{"formula": "FeGa2S4", "sg": "P-3m1", "case": "sheet, 2 layers", "xc": "DFT-r2SCAN", "ionization energy [eV]": 4.51}
{"formula": "tungsten molybdenum silicide W2MoSi6", "sg": "Immm, no. 71", "case": "(001) facet, t_film = 9.7 Å", "xc": "DFT-PBE", "surface energy [J/m2]": 2.69}
{"formula": "CdZn4Se5", "sg": "Cm", "case": "P substituting for Se (site 5 of 5), 1 in 15", "xc": "DFT-r2SCAN", "lattice constant a [Å]": 6.997, "lattice constant b [Å]": 4.042, "lattice constant c [Å]": 16.89, "mean distance from the doped site to its 4 nearest neighbours [Å]": 2.434, "change in volume per atom [%]": -0.990}
{"formula": "PbSb2O6 (lead metaantimonate)", "sg": "P-31m, no. 162", "xc": "DFT-PBEsol", "bulk modulus [GPa]": 104}
{"formula": "antifluorite magnesium silicide", "xc": "DFT (LDA)", "bulk modulus [GPa]": 60, "experimental value": "bulk modulus 55 GPa"}
{"formula": "Nb2VCN2", "sg": "I4/mmm", "case": "neutral N vacancy, 30-atom cell", "xc": "DFT-PBE", "mean outward shift of the defect site's first shell of neighbours [Å]": -0.077, "largest shift of a host atom [Å]": 0.287}
{"formula": "rock-salt indium monotelluride", "xc": "DFT-PBE", "bulk modulus [GPa]": 39, "experimental value": "bulk modulus 69.7 GPa (6-coordinate)"}
{"formula": "L10 PtPd", "case": "Fe_Pt, doped with 6.25% iron and biaxially strained by -0.75% in the (001) plane", "xc": "DFT-PBE", "lattice constant a [Å]": 2.772, "lattice constant c [Å]": 3.975, "mean distance from the doped site to its 12 nearest neighbours [Å]": 2.748, "change in volume per atom [%]": -0.265}
{"formula": "Hf3ZrSn4S8Se8", "case": "nanosheet", "xc": "DFT-PBE", "remark": "doubtful", "density of states within about 0.4 eV of the Fermi level [states/eV per atom]": 0.139}
{"formula": "tantalum molybdenum sulfide TaMoS4", "sg": "C2/m, no. 12", "xc": "DFT-PBE", "calculated band gap [eV]": 0.00}
{"formula": "InGaSSe", "sg": "P63mc", "case": "sheet, 2 layers", "xc": "PBE+D3(BJ)", "ionization energy [eV]": 5.88}
{"formula": "intermetallic Ir4Pd (100) surface", "sg": "C2/m, no. 12", "case": "t_film = 11.9 Å", "xc": "DFT-PBE", "mean distance to the nearest neighbour [Å]": 2.647, "distance between the film's outermost nuclei [Å]": 10.72, "shortest distance between two atoms [Å]": 2.564}
{"formula": "TlGaSeTe (100) surface", "sg": "P4/mbm, no. 127", "case": "t_film = 12.7 Å", "xc": "DFT-PBE", "surface energy [J/m2]": 0.12}
{"formula": "Ti4CN3", "sg": "Cmmm, no. 65", "case": "neutral v_N (site 2 of 2), supercell of 32 atoms", "xc": "DFT-PBEsol", "density of states within about 0.4 eV of the Fermi level [states/eV per atom]": 0.352}
{"formula": "VMo3N4", "sg": "P-3m1", "case": "neutral B interstitial, 32-atom cell", "xc": "DFT-r2SCAN", "density of states within about 0.4 eV of the Fermi level [states/eV per atom]": 0.437}
{"formula": "Mo4Te3SSe4", "case": "nanosheet", "xc": "DFT (LDA)", "remark": "doubtful: it includes the strain energy of another functional's geometry", "energy of mixing from MoSSe and MoTeSe as such sheets [meV/atom]": 4.930}
{"formula": "LuScSi2O7", "sg": "C2, no. 5", "case": "neutral v_O (site 2 of 4), vs. pure elements, 33 atoms/cell", "xc": "MACE-MPA-0 (machine-learned potential)", "defect formation energy [eV]": 6.40}
{"formula": "diaspore (HAlO2)", "sg": "Pnma, no. 62", "case": "Mg_Al, dopant: Mg, 12.5%", "xc": "DFT-HSE06", "calculated widest gap near the Fermi level [eV]": 7.186, "calculated gap between filled and empty levels [eV]": 0.000, "net spin moment of the cell [μB]": 1, "largest spin moment on one atom [μB]": 0.221}
{"formula": "HfTiO4 (hafnium titanate)", "sg": "P-421m, no. 113", "case": "(100) facet, t_film = 7.0 Å", "xc": "DFT-PBE", "calculated band gap [eV]": 2.69, "experimental value": "HfTiO4 (orthorhombic, Pbcn): optical gap 3.42 eV (film, annealed, indirect allowed transition, XPS Hf:Ti 0.38:0.62, optical absorption)"}
{"formula": "GaP", "sg": "R-3m", "case": "neutral P vacancy, under +0.75% of biaxial strain in the (0001) plane, 28-atom cell, P-rich", "xc": "DFT-r2SCAN", "remark": "doubtful: it includes the strain energy of another functional's geometry", "defect formation energy [eV]": 2.91}
{"formula": "2H-tin disulfide", "case": "nanosheet, number of layers: 2", "xc": "r²SCAN+D3(BJ)-ATM", "cleavage energy [J/m2]": 0.23}
{"formula": "zirconium hafnium nitride ZrHf2N4", "sg": "Pm, no. 6", "case": "neutral Zr_Hf (site 4 of 4), vs. pure elements, 28 atoms/cell", "xc": "r²SCAN+D3(BJ)", "remark": "doubtful: it includes the strain energy of another functional's geometry", "defect formation energy [eV]": 0.14}
{"formula": "intermetallic BaSrAl8", "sg": "C2/m, no. 12", "case": "neutral v_Al (site 2 of 3), vs. pure elements, 30 atoms/cell", "xc": "PET-OMat-S (machine-learned potential)", "defect formation energy [eV]": 1.09}
{"formula": "intermetallic CoAg2Al3", "sg": "P3m1, no. 156", "case": "neutral Co_Ag (next to 6 Ag, 3 Al and 3 Co), supercell of 24 atoms", "xc": "DFT-PBEsol", "density of states within about 0.4 eV of the Fermi level [states/eV per atom]": 0.646, "spin polarisation near the Fermi level [%]": -28.77, "net spin moment of the cell [μB]": 5.018, "largest spin moment on one atom [μB]": 1.101}
{"formula": "intermetallic CoPd", "case": "(100)-oriented slab, thickness ≈ 8 Å, indexed as {110} in the underlying cubic cell", "xc": "DFT-PBEsol", "density of states within about 0.2 eV of the Fermi level [states/eV per atom]": 1.097, "spin polarisation near the Fermi level [%]": -73.99, "largest spin moment on one atom [μB]": 2.046}
{"formula": "LaLuO3", "sg": "P3m1", "xc": "DFT-PBE", "remark": "without LO-TO splitting", "top optical phonon [cm-1]": 512}
{"formula": "stishovite (silica)", "sg": "P42/mnm, no. 136", "case": "(100) facet, t_film = 6.3 Å", "xc": "MACE-MPA-0 (machine-learned potential)", "surface energy [J/m2]": 0.99, "experimental value": "SiO2 (phase not stated): mean surface energy 0.287 J/m²"}
{"formula": "TiSiC2", "sg": "P3m1", "case": "(11-20) surface, 8.0 Å film", "xc": "DFT-HSE06", "ionization energy [eV]": 4.53}
{"formula": "cesium thallium tin chloride Cs3TlSn2Cl12", "sg": "P-4m2, no. 115", "xc": "HSEsol", "calculated band gap [eV]": 3.89}
{"formula": "In2AlP2As", "sg": "Cm", "case": "(010) surface, 8.2 Å film", "xc": "DFT-r2SCAN", "electron affinity [eV]": 3.81}
{"formula": "2H-zinc sulfide (10-10) surface", "case": "t_film = 10.0 Å", "xc": "HSE06@PBE", "electron affinity [eV]": 3.48, "experimental value": "ZnS (zincblende, F-43m): electron affinity 3.9 eV"}
{"formula": "iron nickel boride FeNiB2", "sg": "P21/m, no. 11", "case": "(010) facet, t_film = 6.0 Å", "xc": "DFT-PBEsol", "remark": "doubtful", "surface energy [J/m2]": 3.31}